Calculated properties

rhombohedral Ge5SnN8 (space group R-3m, rhombohedral); DFT-PBEsol; theoretical band gap 1.28 eV
tetragonal Cu2HgSiSe4 (space group I-4, tetragonal); PET-OMat-S (machine-learned potential); energy of formation -0.26 eV/atom
orthorhombic Sr2PbO3 (space group Immm, orthorhombic); SevenNet-0 (machine-learned potential); lowest optical phonon at the zone centre (negative if imaginary) -167.7 cm⁻¹
monoclinic InCu7O4 (space group P2/m, monoclinic), +1% uniaxial strain parallel to [001]; MACE-MPA-0 (machine-learned potential); energy relative to the unstrained cell 0.140 meV/atom; uniaxial stress, positive in tension 0.318 GPa
cubic Zn4Te3S (space group P-43m, cubic), -2.4% equibiaxial strain in (001); DFT-PBEsol; volume 25.0 Å³/atom
InB2AlN4 (space group P3m1); PET-OMAD-S (machine-learned potential); bulk modulus 217 GPa
GeSiCSn (space group Cm), +0.75% biaxial strain in the (001) plane; DFT (LDA); density of states within about 0.2 eV of the Fermi level 0.276 states/eV per atom
trigonal WVS4 (space group P-3m1, trigonal); PBE+D3(BJ); density 5.929 g/cm³; mean distance to the nearest neighbour 2.373 Å; lattice constant a 3.147 Å; lattice constant c 23.71 Å; mean distance from the W site to its 6 nearest neighbours 2.405 Å
cubic cesium lead fluoride, -1.5% equibiaxial strain in (001); HSE06@PBE; theoretical band gap 3.43 eV
orthorhombic MgGeO2 (space group Cmc21, orthorhombic); MACE-MPA-0 (machine-learned potential) (remark: doubtful: it includes the strain energy of another functional's geometry); energy of formation -1.76 eV/atom
paraelectric lithium niobate; DFT (r2SCAN); volume 10.6 Å³/atom; vs lab value: volume = 10.29 Å³/atom (diffraction)
L11 NiCu (space group R-3m); DFT-PBEsol; lattice constant a 2.477 Å; lattice constant c 12.23 Å; density 9.374 g/cm³; mean distance to the nearest neighbour 2.477 Å
Sr5W5Si6 (space group Cm); DFT-PBE (remark: doubtful: it includes the strain energy of another functional's geometry); energy of formation 0.27 eV/atom
orthorhombic yttrium chromite, +2% equibiaxial strain in (100); revTPSS (remark: not the ground state); hole mass (harmonic mean over directions) 2.667 m_e; largest spin moment on one atom 2.775 μB; vs lab value: unstrained YCrO3 (Pnma): ordered moment = 2.96 μB (for Cr, 4.2 K)
monoclinic Sc2GaAlO6 (space group Cm, monoclinic), -1.5% uniaxial strain parallel to [100]; SevenNet-0 (machine-learned potential); energy relative to the unstrained cell 1.087 meV/atom; uniaxial stress, positive in tension -2.031 GPa
rhombohedral Pb2Cd2SnTe5 (space group R3m, rhombohedral), +1.5% equibiaxial strain in (0001); DFT (r2SCAN); theoretical band gap 0.00 eV
orthorhombic FeCr2O5 (space group Amm2, orthorhombic); PBE+U; net moment 0.62 μB/atom
orthorhombic Hg4ZnS2Se3 (space group Imm2, orthorhombic); Stillinger-Weber (force field); shear modulus (Hill average) 22.37 GPa; Young's modulus (Hill average) 59.82 GPa
CaPd2As2 (space group I4/mmm), -4.5% biaxial strain in the (001) plane; DFT-PBEsol; density of states within about 0.2 eV of the Fermi level 0.464 states/eV per atom; mean in-plane stress, positive in tension -5.266 GPa
WNbSi2 (space group Pmc21); DFT (r2SCAN); energy of formation -0.26 eV/atom
monoclinic Cd3Ga2SnO8 (space group Cm, monoclinic), +2% equibiaxial strain in (100); PBE+D3(BJ); mean electron mass 0.12 m_e
TiNiSi4 (space group R-3m), +1% uniaxial strain along [11-20], other dimensions held; DFT-PBE; density of states within about 0.2 eV of the Fermi level 0.348 states/eV per atom
sinoite (disilicon dinitride oxide), under biaxial strain of -3% in the (001) plane, other dimensions fixed; GW (G0W0 from PBE); theoretical band gap 7.60 eV
tetragonal Pb5S2Se2Te (space group I4mm, tetragonal); DFT-PBEsol; theoretical smallest direct gap 0.345 eV
ZrNCl, sheet, -0.75% uniaxial strain in its plane, at right angles to a shortest lattice vector; DFT-PBEsol; electron affinity 4.74 eV
cubic Au3La (space group Fm-3m, cubic), using the Mg3La cell parameters; PBEsol+SOC (remark: doubtful); density of states within about 0.2 eV of the Fermi level 0.320 states/eV per atom
rhombohedral AgNCO (space group R3m, rhombohedral); DFT-PBEsol; lowest optical phonon at the zone centre (negative if imaginary) 52.83 cm⁻¹; mean electronic relative permittivity 3.514; long-wavelength refractive index (mean over directions) 1.875
hexagonal GeHfO4 (space group P63mc, hexagonal); DFT (r2SCAN); theoretical band gap 5.19 eV
tetragonal BaSrHf2O6 (space group P4/mmm, tetragonal), under 4.5 GPa; DFT (r2SCAN) (remark: doubtful); hole mass (harmonic mean over directions) 1.230 m_e
tetragonal CaMnSi (space group P4/nmm, tetragonal), uniaxial [001] strain of +1.5%, laterally clamped; DFT (r2SCAN); net moment 0.80 μB/atom
tetragonal Hg4SeSTe2 (space group P4/mmm, tetragonal), using the Pb4SeSTe2 cell parameters; DFT (r2SCAN); mean distance to the nearest neighbour 3.164 Å; mean distance from the Hg site to its 6 nearest neighbours 3.166 Å
monoclinic PtNi3Si4 (space group Pm, monoclinic), +1% equibiaxial strain in (001); DFT-PBEsol; volume 12.8 Å³/atom